| Formula | Symmetry | System | Theory | Result | measured |
|---|---|---|---|---|---|
| monoclinic yttrium zirconium oxide Y2Zr4O11 | Cm | - | DFT-PBE | mean atomic volume 12.4 A^3/atom | - |
| monoclinic sodium chromium hydride NaCrH4 | P21 | - | DFT-HSE06 | calculated direct gap E_g^dir 4.13 eV | - |
| CsCaSb | P4/nmm | start: HSE06 | GW (G0W0 from HSE06) | calculated bandgap energy 2.86 eV | - |
| tetragonal cesium manganese palladium chloride Cs2MnPdCl6 | P4/mmm | - | r2SCAN+U+rVV10 | net magnetic moment μ 0.00 μB/atom | - |
| rhombohedral LiCo2Sb3As3 | R-3 | - | DFT-PBE | formation energy per atom -0.20 eV/atom | - |
| monoclinic IrSeI | C2/m | - | r2SCAN+D4 | mean atomic volume 25.6 A^3/atom | - |
| tetragonal Rb2SrSbI | P4/nmm | - | optB86b-vdW | net magnetic moment μ 0.00 μB/atom | - |
| orthorhombic copper oxide Cu9O8 | Cmmm | - | DFT-r2SCAN | calculated direct gap E_g^dir 0.51 eV | - |
| 3R-CuFeO2 | - | - | r2SCANh | calculated bandgap energy 1.57 eV | band gap 1.5 eV (delafossite) |
| hexagonal ScHBr2 | P63/mmc | - | derived from G0W0 with the Bethe-Salpeter equation (from r2SCAN) | calculated optical bandgap mismatch relative to a target of 4.4 eV 0.55 eV | - |
| 1T-Nb2CS2 | - | - | optB86b-vdW | mean atomic volume 15.9 A^3/atom | volume 15.82 Å³/atom (diffraction) |
| cubic lithium copper iodide LiCu3I4 | P-43m | - | r2SCAN+rVV10 | calculated bandgap energy 2.23 eV | - |
| fluorite-type NbH2 | Fm-3m | - | DFT-r2SCAN | density 6.71 g cm⁻³; energy relative to competing phases -132 meV atom⁻¹; cohesive energy per atom 3.97 eV/atom; D(E_F) 0.31 per eV per atom | cohesive energy 4.13 eV per atom |
| rhombohedral CuPN2 | R-3m | - | DFT-r2SCAN | formation energy per atom -0.08 eV/atom | - |
| triclinic gold vanadium fluoride Au2V2F15 | P-1 | - | r2SCAN+U | density 4.36 g cm⁻³; energy relative to competing phases 23 meV atom⁻¹ | - |
| K2Zn(CO3)2 | R-3m | - | r2SCAN+rVV10 | formation energy per atom -1.80 eV/atom | - |